Computed values

ZrInZn2 (P4/mmm) by optB88-vdW => density of states N(E) averaged over approximately E_F ± 0.2 eV 0.368 states/eV per atom
BeHF (I212121), -2% biaxial strain in the (100) plane by DFT-r2SCAN => lattice parameter a 4.061 Å, unit-cell parameter b 4.420 Å, lattice parameter c 6.663 Å, ρ 1.612 g/cm^3, average distance from each atom to its closest neighbor 1.471 Å, shortest F–X distance (X in the first shell) 1.544 Å
FrYS2 (P6_3/mmc) by PET-MAD-S 1.6+D3(BJ) (machine-learned potential) => volume 29.7 Å^3/atom
Lu2ZrIn (P4/mmm) by DFT-PBEsol => density of states N(E) averaged over approximately E_F ± 0.2 eV 0.944 states/eV per atom, average v_F 3.232 10⁵ m/s, shear modulus (VRH average) 42.09 GPa, E_VRH 105.4 GPa, elastic stiffness constant C11 122.3 GPa, elastic stiffness constant C12 24.59 GPa
BaZrAs2 (P6_3/mmc) by DFT-PBEsol => volume 25.6 Å^3/atom
Cu6Ge2S (P-62m) by DFT-r2SCAN => volume 13.4 Å^3/atom
SrAlSn3 (I4mm) by DFT-r2SCAN => volume 28.7 Å^3/atom
ZnGa2Te4 (zinc gallium telluride) (P-42m) by DFT-r2SCAN (remark: doubtful) => mean clamped-ion dielectric constant 9.178, polarization-averaged long-wavelength refractive index 3.030
MoSeTe (Pm) by DFT (LDA) => hole eff. mass (directional harmonic avg.) 1.327 m0
Mg6Pd2Cu (P-3m1) by DFT-HSE06 => density of states N(E) averaged over approximately E_F ± 0.2 eV 0.310 states/eV per atom
NaGeCl3 (R3c) by DFT-r2SCAN => electron effective mass m* 1.08 m0
ScAl4N5 (I-4m2), uniaxial [100] strain of -0.75% by DFT-r2SCAN => calculated bandgap energy 3.05 eV [lab value: Sc0.20Al0.80N (wurtzite, P63mc): band gap 5.4 eV (film, optical absorption)]
MgGeSe2 (P6_3mc) by DFT (LDA) => calculated bandgap energy 1.07 eV
WVTe4 (R3m), in the WMoTe4 lattice by DFT-HSE06 => calculated bandgap energy 0.51 eV
Ag2HgSnS4 (I-42m), +1% uniaxial strain along [001] by optB88-vdW => lowest q = 0 optical phonon frequency ν_opt (minus sign if imaginary) 23.54 cm^-1
MgZnGeS4 (I-4) by PET-OMat-S+D3(BJ) (machine-learned potential) => lowest q = 0 optical phonon frequency ν_opt (minus sign if imaginary) 101.2 cm^-1
SrPtGe3 (I4mm), +2.4% uniaxial strain along [001] by DFT-PBEsol (remark: without LO-TO splitting) => highest-frequency Γ mode without LO–TO splitting 224 cm^-1
SrCaAu2Zn2 (P-3m1) by DFT-HSE06 => volume 24.1 Å^3/atom
Mo2SiGe3 (Amm2) by DFT-r2SCAN (remark: doubtful) => λ 0.102, electron MFP at 300 K 27.57 nm
PbAg2SiSTe3 (Cm) by DFT-r2SCAN => electron effective mass m* 0.53 m0
ZrTa2Mo (P4/mmm) by vdW-DF3-opt1 => volume 18.1 Å^3/atom
Ga2Al3P2Sb3 (R3m) by DFT-PBEsol => elastic stiffness constant C13 32.49 GPa, elastic stiffness constant C33 128.1 GPa, elastic stiffness constant C44 30.04 GPa, Voigt-Reuss-Hill Poisson ratio ν_VRH 0.264, estimated Vickers hardness (empirical correlation) 5.329 GPa, isotropic aggregate V_P 5.081 km/s
Rh2Cu3 (I4/mmm), at 8 GPa by DFT-PBEsol => density of states N(E) averaged over approximately E_F ± 0.2 eV 1.284 states/eV per atom, DOS spin polarization near E_F -8.40 %, maximum atom-resolved spin moment 0.220 Bohr magnetons
SrMg2Bi2 (I4/mmm), (001) plane strained biaxially by -1% by DFT-PBEsol => volume 29.9 Å^3/atom
Li2CdSnBr6 (R3) by DFT-r2SCAN => bulk modulus 26 GPa
Nb2VC3 (P4/mmm) by PET-OMat-S (machine-learned potential) => volume 10.7 Å^3/atom
NiCu3In2 (P-3m1), +1.2% biaxial strain in the (10-10) plane by DFT-r2SCAN => lowest q = 0 optical phonon frequency ν_opt (minus sign if imaginary) 75.36 cm^-1
LaPd2PtAuAg (Cm) by BEEF-vdW => volume 19.8 Å^3/atom
LaInAlGe2 (P3m1) by DFT-r2SCAN => resistivity ρ at 300 K 40.4 μΩ-cm
Rb2ZrCl2Br4 (C2/m), uniaxial [010] strain of +2% by DFT-HSE06 => calculated bandgap energy 4.09 eV
CaCu2SiS4 (I-42m) by DFT-HSE06 (remark: doubtful: it includes the strain energy of another functional's geometry) => ΔE_f -0.99 eV/atom
ZrAuAl (P6_3/mmc), uniaxial [11-20] strain of -1.5% by DFT-PBEsol => density of states N(E) averaged over approximately E_F ± 0.2 eV 0.876 states/eV per atom, total energy per atom referenced to zero strain 1.481 meV atom⁻¹, uniaxial stress σ (positive in tension) -0.981 GPa